We ran PBEsol on Ge2Pb3C3Sn2 (R3m, No. 160) (remark: doubtful: it includes the strain energy of another functional's geometry) and found that its formation enthalpy is 0.99 eV/atom.

When Hf2CoNiSi2 (R3m, No. 160) is calculated with LDA (remark: doubtful: it includes the strain energy of another functional's geometry), the formation enthalpy is -0.77 eV/atom.

We ran PBE+U on Bi2V2O7 (Fd-3m, No. 227) and found that its formation enthalpy is -2.10 eV/atom.

We ran PBE+D3 on Mg2SnPBr3 (P4/mmm) and found that its formation enthalpy is -0.93 eV/atom.

We ran PBEsol on PbCa3O4 (C2/m, No. 12) and found that its formation enthalpy is -2.54 eV/atom.

When RuOS (Cmmm) is calculated with PBE, the formation enthalpy is -0.53 eV/atom.

When SnSi9 (R3m, No. 160) is calculated with SCAN (remark: doubtful: it includes the strain energy of another functional's geometry), the formation enthalpy is 0.09 eV/atom.

We ran rev-vdW-DF2 on Sn5S4Se6 (P-3m1, No. 164) and found that its formation enthalpy is -0.40 eV/atom.

When W2GeSiO8 (Imm2) is calculated with PBE, the formation enthalpy is -1.83 eV/atom.

When CsLuTi2O6 (Amm2, No. 38) is calculated with SevenNet-l3i5 (machine-learned potential), the formation enthalpy is -2.86 eV/atom.

When Ti2MoCo (P2/m, No. 10) is calculated with PBE, the formation enthalpy is -0.08 eV/atom.

We ran r2SCAN+rVV10 on Sn5C4Ge (P3m1, No. 156) and found that its formation enthalpy is 0.72 eV/atom.

When Co2PdNiGe4 (Pm, No. 6) is calculated with vdW-DF-cx, the formation enthalpy is -0.28 eV/atom.

We ran PBEsol on HfFePdSi2 (I-4m2, No. 119) (remark: doubtful: it includes the strain energy of another functional's geometry) and found that its formation enthalpy is -0.67 eV/atom.

When an atomically thin sheet of Bi2Sb4Se6Te3 is calculated with LDA (remark: doubtful: it includes the strain energy of another functional's geometry), the formation enthalpy is -0.14 eV/atom.

When InFePBr (P4mm, No. 99) is calculated with PET-OMat-S (machine-learned potential) (remark: doubtful: it includes the strain energy of another functional's geometry), the formation enthalpy is -0.01 eV/atom.

When CdMn3Te4 (P-3m1, No. 164) is calculated with PBE, the formation enthalpy is -0.12 eV/atom.

When W3Ta3PtAg (Pmmm, No. 47) is calculated with PET-MAD-S 1.6 (machine-learned potential), the formation enthalpy is 0.05 eV/atom.

When YGe2 (P6/mmm, No. 191) is calculated with PET-MAD-S 1.6 (machine-learned potential), the formation enthalpy is -0.55 eV/atom.

When Mo3VS8 (Pmm2, No. 25) is calculated with PBEsol (remark: doubtful: it includes the strain energy of another functional's geometry), the formation enthalpy is -1.01 eV/atom.

When InAuS (Cmme) is calculated with SevenNet-0 (machine-learned potential), the formation enthalpy is -0.11 eV/atom.

When TiPd austenite is calculated with SCAN (remark: doubtful: it includes the strain energy of another functional's geometry), the formation enthalpy is -0.55 eV/atom.

When HgSO4 (Pmn2_1, No. 31) is calculated with PBE, the formation enthalpy is -0.99 eV/atom. Measurements on HgSO4 (Pmn21) find a formation enthalpy of -707.4 kJ/mol (powder, standard thermochemical table).

When NaSr2OsS6 (Fm-3m, No. 225) is calculated with PW91 (remark: doubtful: it includes the strain energy of another functional's geometry), the formation enthalpy is -0.89 eV/atom.